Within TPSSh, Na_Sn in tetragonal Sr2SnO4 [P42/ncm] (on 1 of 4 sublattice sites) is found to have a calculated largest Eg near the Fermi energy of 2.479 eV, a total magnetization of the cell of 3 μ_B and a highest spin magnetic moment among all atomic sites of 0.657 μ_B. When undoped Sr2SnO4 (Cmce) is measured, the optical gap is 4.6 eV (roughly, at an unstated temperature, by optical absorption). Neutral Ag_V in tetragonal AgCu2VSe4 [P-42m] (32-atom supercell) was studied in RS-DDH, where its calculated largest Eg near the Fermi energy equals 0.783 eV, its calculated ε(lowest unoccupied) − ε(highest occupied) equals 0.000 eV, its total magnetization of the cell equals 4 μ_B and its highest spin magnetic moment among all atomic sites equals 0.386 μ_B.